## ordered GaP0.2As0.8 (space group Imm2, No. 44), on the lattice of In5PAs4
HISS+SOC results
remark: doubtful: the gap is so narrow that the bands may be crossed or inverted
calculated VBM–CBM gap: 0.11 eV
experiment: unstrained GaP0.2As0.8 (alloy, F-43m): band gap 1.65 eV (300 K, direct, electroreflectance)

## Hf5S6Ti (space group P-62m, No. 189), +2% biaxial strain in the (0001) plane
HSE06 results
remark: without LO-TO splitting
highest-frequency Γ mode without LO–TO splitting: 355 cm-1

## Ag2BaS4Si (space group I222, No. 23), on the lattice of BaAg2SiSe4
PBEsol results
calculated VBM–CBM gap: 0.79 eV
experiment: unstrained Ag2BaS4Si (I-42m): band gap 2.32 eV (powder, diffuse reflectance)

## WRh2Al (space group I4/mmm)
MACE-MPA-0 (machine-learned potential) results
K0: 244 GPa

## NiAs-type CuSn, +2% biaxial strain in the (0001) plane, other dimensions held
LDA results
D(E) averaged from about 0.2 eV below to about 0.2 eV above EF: 0.339 states/eV per atom
Fermi velocity averaged over the Fermi surface: 11.62 10⁵ m/s

## CdPb4STe4 (space group R3m, No. 160)
rev-vdW-DF2 results
hole eff. mass (directional harmonic avg.): 0.201 m_0

## RuIr2Cu (space group P4/mmm)
RPA@r²SCAN results
enthalpy of formation: 0.05 eV atom⁻¹

## Cd3S2Se4Zn3 (space group P3m1, No. 156)
HSE06 results
calculated VBM–CBM gap: 1.75 eV

## NaGaAs (space group C2/m), -3% biaxial strain in the (001) plane
r2SCAN results
min. optical phonon freq. at Γ (imag. as negative): 80.43 cm-1

## GePt2SnZr2 (space group R3m, No. 160), on the lattice of Ti2Pt2GeSn
MN15 results
calculated smallest valence-to-conduction band gap at the same k-point: 3.107 eV

## TiNbTaN3 (space group Cm)
r2SCAN results
volume: 10.5 Å3/atom

## Mg2STe (space group I-42d), at 1 GPa
PBEsol results
volume: 26.8 Å3/atom

## LiAuH2 (space group R-3m), +1.5% uniaxial strain along [0001]
r2SCAN results
average strain perpendicular to the loading direction: -0.368 %

## CLi2S3 (space group P2_1/m, No. 11)
HISS results
calculated smallest valence-to-conduction band gap at the same k-point: 2.993 eV

## Cd2Pb3S2Te3 (space group R3m, No. 160)
HSE06 results
calculated smallest valence-to-conduction band gap at the same k-point: 0.997 eV

## BGaP2 (space group Pmc2_1, No. 26)
PBEsol on HSE06 bands + SOC results
300 K electron mobility averaged over x, y and z: 572.0 cm²/Vs
μh (300 K, directional average): 833.0 cm²/Vs

## NbW2 (space group Cmcm, No. 63)
r2SCAN results
volume: 16.5 Å3/atom

## NiCu2Pt (space group P4/mmm)
LDA results
volume: 11.7 Å3/atom

## α-Cl2Mg, +1.8% shear strain between [1-100] and [11-20]
SevenNet-l3i5+D3(BJ) (machine-learned potential) results
min. optical phonon freq. at Γ (imag. as negative): 151.8 cm-1

## AgCu3Mg4Sb4 (space group P-43m, No. 215)
LDA results
enthalpy of formation: -0.30 eV atom⁻¹

## PtS6Te2 (space group C2/m, No. 12)
rev-vdW-DF2 results
calculated VBM–CBM gap: 0.46 eV

## SOF2 (space group P1)
r²SCAN+D3(BJ) results
remark: without LO-TO splitting
highest-frequency Γ mode without LO–TO splitting: 1263 cm-1

## AgAlS2 (space group P-4m2, No. 115), at 1.5 GPa
r²SCAN+D3(BJ)-ATM results
min. optical phonon freq. at Γ (imag. as negative): 62.85 cm-1
⟨ε∞⟩: 5.324
n_avg (long-wavelength limit, mean over directions): 2.307
birefringence (ne − no): 0.144
experiment: AgAlS2 (chalcopyrite, I-42d) at ambient pressure: refractive index 2.3

## Al4AsSe3 (space group I4/mmm, No. 139)
PBEsol results
D(E) averaged from about 0.2 eV below to about 0.2 eV above EF: 0.312 states/eV per atom
modulus of rigidity (Hill average): 36.12 GPa
VRH Young's modulus: 93.77 GPa
C11: 156.8 GPa
C12: 39.57 GPa
C13: 39.14 GPa